Calculated properties

tetragonal MgTiO₃ [P4mm, No. 99]; GGA-PBE (remark: without LO-TO splitting); highest zone-center phonon: 820 cm-1 [measured: MgTiO3 (R-3): highest zone-centre phonon = 714 cm⁻¹ (powder, 293 K, Raman spectroscopy)]
rhombohedral InBN₂ [R32, No. 155], under 12 GPa; rev-vdW-DF2; volume: 11.1 Å³/atom
cubic GeHfO₃ [Pm-3m, No. 221]; DFT-LDA; volume: 13.1 Å³/atom
tetragonal Sr₃GaNbO₇ [I4mm, No. 107], -1% isotropic strain within the (001) plane; GGA-PBEsol; lattice constant a: 3.885 Å; lattice constant c: 21.18 Å; density: 5.584 g/cm³; mean distance to the nearest neighbour: 2.082 Å; shortest distance from Ga to its first shell of neighbours: 1.930 Å; longest distance from Ga to its first shell of neighbours: 1.958 Å
tetra-auricupride (AuCu), +1% (001) biaxial strain, out-of-plane dimension fixed; PBE+SOC (remark: doubtful); mean Fermi velocity: 9.086 10⁵ m/s
orthorhombic SnWS₄ [Imma, No. 74], +1.5% isotropic strain within the (001) plane; GGA-PBE; density of states within about 0.4 eV of the Fermi level: 0.365 states/eV per atom; energy relative to the unstrained cell: 2.290 meV/atom; mean in-plane stress, positive in tension: 0.991 GPa
tetragonal ordered Sc₀.₁₂₅Ga₀.₂₅Al₀.₆₂₅N [P-42m, No. 111]; PET-MAD-S 1.6 (machine-learned potential); elastic constant C44: 149.4 GPa
In2Sb2Se3Te3 [Cm]; rev-vdW-DF2; formation energy: -0.24 eV/atom